Calculated properties

Crystal, Symmetry, experiment, Theory, Mean atomic volume [Å³/atom]
Ti2Ge, I4/mcm, -, r2SCAN, 16.1
Cd4Se3S, Pmn2_1, -, r2SCAN, 27.9
Ba3SrO4, Pm-3m, -, r2SCAN, 20.4
BaMg2Bi2, P-3m1, volume 33.63 Å³/atom (diffraction), r2SCAN, 34.3
CdAsP, I2_12_12_1, -, r2SCANh, 23.7
Al4V2O9, P-3c1, -, r2SCAN+U+rVV10, 9.0
rock-salt CaS, -, volume 23.03 Å³/atom (diffraction), r2SCAN+rVV10, 22.8
CaGaGe, P6_3/mmc, volume 22.31 Å³/atom (diffraction), r2SCAN, 22.1
Ca2TiO4, I4/mmm, -, r2SCAN, 12.4
La2Te2S, Cmc2_1, -, HSE06, 33.3
spinel Cu2GeO4, I41/amd, -, r2SCAN, 10.8
Tm6IO12, R-3, -, r2SCAN, 13.1
CuScSe2, C2/m, -, r2SCAN+rVV10, 20.4
Ca2PdGa3, Cm, -, r2SCAN, 20.6
Sr3Ga2O6, I4/mmm, -, r2SCAN, 13.6
anti-K2NiF4-type Ca4Bi2O, -, -, r2SCAN, 26.4
Hg2CdTeSe2, Cmc2_1, -, r2SCAN+rVV10, 30.7
Lu6Mn23, Fm-3m, -, r2SCAN, 17.0
epsilon-In2S3, -, volume 21.83 Å³/atom (diffraction), HSE06, 22.1
Na2Ni7O14, P-1, -, r2SCAN+U, 11.6
HfWO4, Cmmm, -, r2SCAN, 12.0
inverse trirutile Cr2WO6, P4_2/mnm, volume 10.28 Å³/atom (diffraction), r2SCAN+U+rVV10, 10.3
Hf5TiC6, C2/m, -, r2SCAN, 12.1
Ta2Be17, R-3m, -, r2SCAN, 8.8
BaGe7P12, R-3, -, r2SCAN, 23.5
PbZn2F6, P-31m, -, r2SCAN, 14.4
Sc3Cu2Ga, P-3m1, -, r2SCAN, 17.6
Ti2VPd, P4/mmm, -, r2SCAN, 15.4
Co3N, P6_322, -, r2SCAN, 9.7
stibnite Sb2S3, -, volume 24.41 Å³/atom (diffraction), r2SCAN+rVV10, 24.7
MgAlCrO4, Imma, -, HSE06, 9.9
ScTe5, Cmcm, -, rev-vdW-DF2, 33.1